DFT results

Compound	Symmetry	lab value	Method	Calculated band gap [eV]
Ca2Ni2In intermetallic	Cmmm, no. 65	-	DFT-r2SCAN	0.0
GaAl2N3 (gallium aluminum nitride)	Cmc2_1, no. 36	GaAl2N3 (alloy, P63mc): band gap = 4.87 eV (film, optical transmittance and reflectance)	DFT-HSE06	4.8
α-BaCu2Se2	-	band gap = 1.63 eV (diffuse reflectance)	HSE06+D3	1.7
Sc2GeSe4	C2/m, no. 12	-	DFT-HSE06	1.0
half-Heusler ThNiSn	-	-	DFT-HSE06	0.6
Cu2BeSiTe4	I-4, no. 82	-	DFT-HSE06	1.4
BaLa2ZnO5 (barium lanthanum zinc oxide)	I4/mcm, no. 140	optical gap = 4.7 eV (roughly, from a Tauc plot for an indirect gap, at an unstated temperature, by diffuse reflectance, on a powder)	DD-r2SCANH with spin-orbit coupling	5.5
LaCdSbO	P4/nmm, no. 129	-	DFT-HSE06	1.3